DFT results

BS (space group C2/m) | rev-vdW-DF2 | volume per atom 14.1 Å3/atom
diindium trioxide (space group P21/c, #14), treated as non-magnetic | r²SCAN | volume per atom 13.2 Å3/atom [measured: In2O3 (R-3c): volume = 12.61 Å³/atom (diffraction)]
Ta9WRe3Ru2 (space group I4mm) | r²SCAN | volume per atom 16.5 Å3/atom
GeSiB2As4O13 (space group P1, #1) | HSE06 | volume per atom 18.5 Å3/atom
ordered Hf1.25Zr1.75N4 (space group Amm2, #38) | HSE06 | volume per atom 12.0 Å3/atom
tristrontium tellurate (space group P21/c, #14) | HSE06 | volume per atom 14.8 Å3/atom [measured: Sr3TeO6 (P-1): volume = 14.36 Å³/atom (296 K, diffraction)]
CsRb3Ba4Fe2Nb6O24 (space group R3m) | r²SCAN+U | volume per atom 13.6 Å3/atom
perovskite calcium manganese oxide (space group Pnma, #62) | r²SCAN | volume per atom 10.2 Å3/atom
Cu2HgO2 (space group P41212) | HSE06 | volume per atom 14.7 Å3/atom
YSiHBrF3 (space group Cmcm, #63) | r²SCAN | volume per atom 20.7 Å3/atom
Ta2Ni4Al (space group R-3m) | r²SCAN | volume per atom 13.0 Å3/atom
Al8Ir7Os (space group Pm-3m, #221) | GGA-PBEsol | volume per atom 13.3 Å3/atom
Li2SrPbV2O8 (space group Pc) | r²SCAN | volume per atom 14.1 Å3/atom
Au3PtH (space group R3m, #160) | r²SCAN | volume per atom 14.6 Å3/atom
In2Ta2CS2 (space group R-3m, #166) | vdW-DF3-opt2 | volume per atom 18.9 Å3/atom
YCaC (space group R3m, #160) | rev-vdW-DF2 | volume per atom 24.6 Å3/atom
InTaBr3 (space group R-3) | r²SCAN | volume per atom 29.8 Å3/atom
SnGaSr (space group P63/mmc, #194) | r²SCAN | volume per atom 28.4 Å3/atom [measured: volume = 27.91 Å³/atom (diffraction)]
TcZr8 (space group R-3, #148) | r²SCAN | volume per atom 22.1 Å3/atom
Te3Se3 (space group Cm) | r²SCAN+rVV10 | volume per atom 34.5 Å3/atom
CaI2Cl4 (space group Imma, #74) | HSEsol | volume per atom 34.9 Å3/atom
Ta8Ag7NaO24 (space group Pm, #6) | r²SCAN | volume per atom 12.1 Å3/atom
Hg3Au (space group Pm-3m, #221) | r²SCAN | volume per atom 21.8 Å3/atom
Li5Si2B12 (space group P-1, #2) | r²SCAN | volume per atom 10.3 Å3/atom